We ran PBE0 with 17% exact exchange on GdBiFe2O6 (Pmc21) (share: 17) and found that its band gap by PBE0 with 17% exact exchange is 3.19 eV. In experiments on GdBiFe2O6 (alloy, Pnma), the band gap is 1.8 eV (UV-vis absorption).